Calculated properties

compound; space group; case; functional; volume [A^3/atom]; measured
B2 PdCu; Pm-3m; -; PBE; 13.7; volume 13.34 Å³/atom (diffraction)
γ-molybdenum monocarbide; #187; pressure: 5 GPa; r2SCAN; 10.2; -
wurtzite boron phosphide; -; -; AM05; 11.5; BP (F-43m): volume 11.77 Å³/atom (diffraction)
galena (lead sulfide); #225; -; MACE-MPA-0 (machine-learned potential); 27.3; volume 25.86 Å³/atom (120 K, diffraction)
Cu6PtRh; #187; -; PBEsol; 12.2; -
rock salt hafnium carbide; -; -; PET-OMAD-S (machine-learned potential); 12.2; -
niobium phosphide; #109; -; PET-OMAD-S (machine-learned potential); 15.6; -
magnesium germanium nitride; #160; (0001) biaxial strain, ε = +1.2%; PBEsol; 12.2; -